When ordered Mo₀.₇₅W₀.₂₅S₂ (space group Imm2) (biaxial ε_∥ = +1.5%, (010) plane) is calculated with LDA (remark: doubtful), the m_e* is 0.60 mₑ.
We ran rVV10 on HfPtS4 (space group P2/m) (+1.5% biaxial strain in the (100) plane) and found that its ΔE vs. the undeformed cell is 3.854 meV per atom and its average in-plane stress (tensile positive) is 2.048 GPa.
When ordered Ge₀.₂₅Si₀.₇₅O₂ (space group Immm) (biaxial ε_∥ = +1.5%, (001) plane) is calculated with RPBE+D3, the ΔE vs. the undeformed cell is 7.953 meV per atom and the average in-plane stress (tensile positive) is 10.80 GPa.
When HfW (space group P4/mmm) is calculated with WC, the DOS within ~0.2 eV of E_F is 1.040 states/eV per atom and the ⟨v_F⟩ is 4.764 10⁵ m/s.
When Li2HgGeO4 (space group C2221) (-1.5% uniaxial strain along [010]) is calculated with PBEsol, the cell volume per atom is 13 Å³ per atom.
When NbMoN₂ (space group Pmm2) (biaxial ε_∥ = -1.2%, (001) plane) is calculated with PET-OMat-S (machine-learned potential), the cell volume per atom is 10 Å³ per atom.
When Pd6GeSi2 (space group P-6) is calculated with PBEsol (remark: doubtful: the k-mesh, or the interpolation on it, may be too coarse), the DOS within ~0.2 eV of E_F is 0.213 states/eV per atom.
When Ta₂NbCN₂ (space group Imm2) (biaxial ε_∥ = -1%, (001) plane) is calculated with PBE, the a-axis lattice constant is 5.812 angstrom, the cell length b is 9.139 angstrom, the cell parameter along the c axis is 5.262 angstrom, the theoretical density is 11.76 g/cm^3, the mean nearest-neighbour distance is 2.093 angstrom and the min. C–1NN distance is 2.088 angstrom.
We ran PET-OMat-S (machine-learned potential) on Ni2MnGa (space group Fm-3m) (+0.5% biaxial strain in the (001) plane) and found that its ΔE vs. the undeformed cell is -0.080 meV per atom and its average in-plane stress (tensile positive) is -0.221 GPa.
We ran HSE06@PBE on stishovite (SiO2) (space group P42/mnm) (at 8 GPa) and found that its computed lowest direct band-gap energy E_dir is 7.962 eV. Experiment gives SiO2 (P42/mnm) at ambient pressure an optical gap of 8.75 eV (single crystal, 290 K, optical absorption threshold).
When Cu2TlInSe4 (space group I-4) (-1.2% uniaxial strain along [001]) is calculated with PBE, the average transverse strain is 0.469 %.
When Ba₂HgB₂O₆ (space group R-3m) (2.5 GPa) is calculated with PBE0@PBE, the computed lowest direct band-gap energy E_dir is 4.085 eV.